Q: What does r2SCAN+rVV10 give for Cu2MnTe3 in Pmmn?
A: The density is 6.43 g/cm³, the energy above competing phases is 32 meV/atom, the cohesive energy is 3.42 eV/atom and the states at Fermi level is 0.37 per eV per atom.

Task: estimate the r2SCANh result for Ti<sub>7</sub>HfMg<sub>16</sub>O<sub>32</sub> in C2, #5.
Answer: energy of formation -3.20 eV per atom

Q: What does the study of doping limits (r2SCAN+rVV10, against HSE06's band edges) give for Zn<sub>4</sub>MgS<sub>5</sub> in I-4, #82?
A: The p-type doping limit above the valence-band top is -0.18 eV and the n-type doping limit below the conduction-band bottom is 0.29 eV.

Q: What does r2SCAN+rVV10 give for LiInI<sub>4</sub>O<sub>12</sub> in P-1, #2?
A: The energy of formation is -0.80 eV per atom.

In the lab, Ca2CuO2Cl2 (I4/mmm) shows a volume of 15.99 Å³/atom (diffraction).
Q: What does DFT (r2SCAN) give for Ca2CuO2Cl2 in I4/mmm?
A: The volume is 16.1 Å³ per atom.

Task: estimate the DFT (r2SCAN) result for a GaBaN(111) slab in P4/nmm, #129.
Answer: surface energy 0.47 J/m²

Q: What does r2SCAN+rVV10 give for Bi<sub>3</sub>La<sub>5</sub> in P6<sub>3</sub>/mcm, #193?
A: The volume is 34.0 Å³ per atom.

Experiment gives SmInO3 (Pnma) an optical gap of 4.12 eV (powder, diffuse reflectance).
Q: What does G0W0@r2SCAN give for SmInO3 in Pnma (remark: 4f levels left out)?
A: The calculated band gap by G0W0 is 4.75 eV.

Q: What does G0W0@r2SCAN give for cadmium telluromolybdate (CdMoTeO<sub>6</sub>) in P-42<sub>1</sub>m, #113?
A: The calculated excess of the least direct gap over the band gap by G0W0, before the exciton is 0.07 eV.

Task: estimate the RPA, on RPBE's structures result for a NiAs-type BiRh(10-11) slab (sites: 1).
Answer: adsorption energy of H in the RPA -0.07 eV

Q: What does DFT (r2SCAN) give for the (001) surface of Pd2S3 in Pmmn?
A: The adsorption energy of H by r2SCAN is 0.83 eV, the adsorption energy of CO by r2SCAN is -0.075 eV and the adsorption energy of H less that of CO by r2SCAN is 0.90 eV.

Q: What does DFT (r2SCAN) give for the (010) surface of Cu2GaS3 in Cc?
A: The surface energy is 0.57 J/m².

Task: estimate the DFT (r2SCAN) result for Ni<sub>4</sub>Th<sub>3</sub>Ge<sub>4</sub> in Immm, #71.
Answer: energy of formation -0.79 eV per atom

Q: What does the RPA on parting layers (on PBEsol's orbitals, with r2SCAN+D4's spacing and relaxation) give for rhombohedral bismuth selenide in R-3m, #166?
A: The exfoliation energy by the RPA is 18.5 meV/Å².

Q: What does QSGW give for orthorhombic strontium zirconate in Pnma, #62?
A: The least direct gap by QSGW is 7.19 eV.

Task: estimate the DFT (r2SCAN) result for OsNbTi in Cmcm, #63.
Answer: net moment 0.00 μB per atom

Q: What does r2SCAN+U give for AlNi<sub>3</sub>LiO<sub>5</sub> in C2/m, #12?
A: The volume is 8.7 Å³ per atom.

Q: What does r2SCAN+rVV10 give for a Na<sub>3</sub>SF(001) slab in Pnma, #62 (remark: perhaps lowered by a distortion)?
A: The surface energy is 0.47 J/m².

Q: What does r2SCAN+rVV10 give for the (112) surface of Gd2Sb in I4/mmm?
A: The surface energy is 0.95 J/m².

Q: What does r2SCAN+rVV10 give for YNaSe<sub>2</sub> in R-3m, #166?
A: The volume is 25.2 Å³ per atom.

Experimentally, SrTiO3 (Pm-3m) has a band gap of 3.1 eV (perovskite, indirect).
Q: What does hybrid DFT (HSE06) give for cubic SrTiO3 in Pm-3m?
A: The calculated band gap is 3.34 eV.

Task: estimate the DFT (r2SCAN) result for a CuHfGe(101) slab in Pnma, #62.
Answer: surface energy 1.79 J/m²

Q: What does hybrid DFT (HSE06) give for Nb<sub>2</sub>Ba<sub>2</sub>O<sub>7</sub> in Cmc2<sub>1</sub>, #36?
A: The net moment is 0.00 μB per atom.

Task: estimate the r2SCAN+rVV10 result for HgAlI4 in P-1.
Answer: density 5.28 g/cm³, energy above competing phases -19 meV/atom and cohesive energy 2.32 eV/atom